1. Cr5B3 (chromium boride) [I4/mcm]: r²SCAN shear elastic modulus 216 GPa, tensile modulus 526 GPa
2. Er2LuC2 [P-3m1]: r²SCAN volume per atom 20 Å³/atom
3. CaSeO4 [I41/a]: r2SCAN, of the electrons alone, at long wavelengths refractive index 1.763, birefringence 0.023
4. PdZrF8 (palladium zirconium fluoride) [Cm]: r2SCAN+rVV10 formation enthalpy -2.7 eV atom⁻¹
5. CdTe (cadmium telluride) [R-3], (41-50) surface: r2SCAN+rVV10 (remark: perhaps lowered by a distortion) surface energy per unit area 0.2 J m⁻²
6. ZrNbWN5 [C2/m]: r²SCAN formation enthalpy -1.0 eV atom⁻¹
7. Mn-Ni-Al compound MnNiAl [I4mm]: r²SCAN magnetic moment 0.0 Bohr magnetons per atom
8. Y3Sc4Rh6B8 (yttrium scandium rhodium boride) [P6/mmm]: r²SCAN formation enthalpy -0.8 eV atom⁻¹
9. Y3TiO6 (yttrium titanium oxide) [C2/m]: r2SCAN+U calculated lowest direct bandgap 2.12 eV
10. ScRhB (scandium rhodium boride) [Pbam]: r²SCAN crystallographic density D_x 6.82 g/cm^3, E_compound − E_competing phases 102 meV per atom, cohesive energy 6.06 eV atom⁻¹, Fermi-level density of states 0.34 per eV per atom
11. VO2 (vanadium oxide) [Pca21]: r2SCAN+U incompressibility 233 GPa; vs experimental value: VO2 (monoclinic M1, P21/c): bulk modulus = 194 GPa (single crystal, 300 K, single-crystal XRD equation of state)
12. InC (indium carbide) [Pc]: r2SCAN+rVV10 magnetic moment 0.0 Bohr magnetons per atom